DFT results

When unstrained Rh (Fm-3m) is measured, the band gap is 0 eV (a metal, no gap). r2SCAN meta-GGA predicts that elemental rhodium (Rh) [Fm-3m] (biaxial ε_∥ = +1%, (110) plane) has a computed electronic band gap of 0.00 eV. r2SCAN meta-GGA gives WTeO6 [Cmmm] ((100)-plane biaxial strain: +1.6%, cell clamped out of plane) a strain energy E_s of 10.88 meV atom⁻¹ and an average in-plane normal stress (+ tensile, − compressive) of 7.586 GPa. PET-OMAD-S (machine-learned potential) predicts that SrZn3Ga [I4mm] has an enthalpy of formation of -0.30 eV/atom. HSEsol predicts that Y2Cr2Si3 [C2/m] has a DOS within ~0.2 eV of E_F of 0.445 states/eV per atom. DFT (PBEsol) predicts that RbNaPb2P2 [P3m1] has a Debye characteristic temperature from elastic data of 173.6 K. SevenNet-0 (machine-learned potential) gives Mn3NiSi4 [R3] an elastic stiffness constant C44 of 64.97 GPa, a Voigt-Reuss-Hill Poisson ratio ν_VRH of 0.325, a polycrystalline longitudinal sound velocity of 6.591 km/s, a transverse acoustic velocity v_T in polycrystalline form of 3.360 km/s and a Debye characteristic temperature from elastic data of 497.5 K. HSE06 hybrid DFT gives CaAl2As2 [R-3m] a computed electronic band gap of 0.77 eV. Experimentally, unstrained La4PdO7 (C2/m) has a volume of 15.51 Å³/atom (diffraction). r2SCAN meta-GGA predicts that La4PdO7 [C2/m] (-4.5% strain applied along the [100] axis) has a cell volume per atom of 15.3 Å^3/atom. HSE06 hybrid DFT predicts that ReFeRhGe [F-43m] (remark: doubtful: the cell is unstable against strain in DFT) has a bulk modulus B of 218 GPa. PET-OMat-S (machine-learned potential) gives FeNi5 [Cmmm] a bulk modulus B of 185 GPa. GW (G0W0@HSE06) predicts that scandium oxide fluoride (ScOF) [Pmmn] has a computed electronic band gap of 7.90 eV. DFT (PBEsol) gives MgCdAgInS4 [Cm] (+3.6% [001]/[010] shear strain) a median optical transition energy of 5.153 eV, a strain energy E_s of 1.530 meV atom⁻¹ and a shearing stress of 0.574 GPa.